Calculated properties

With r²SCAN, we obtain for IrPd2Pt9 [P4/mmm] a mean imaginary part of the interband dielectric function from 800 to 2500 nm of 70.
Measurements on C4H12BN (P-1) find a volume of 7.75 Å³/atom (173 K, diffraction). Calculations on triclinic C4H12BN [P-1] with r²SCAN+rVV10 yield a V/N of 7.2 Å³ per atom.
Calculations on rhombohedral Fe3Nb2Ge [R-3m] with r²SCAN yield an avg. Bader vol. (Nb) of 15.0 Å³, an avg. Bader vol. (Fe) of 12.6 Å³ and an avg. Bader vol. (Ge) of 15.6 Å³.
With r²SCAN, we obtain for η-carbide Al2NiTi3C a C 2p orbital occupancy per atom of 3.4 and an occupied C 2p band center relative to the Fermi level of -3.31 eV.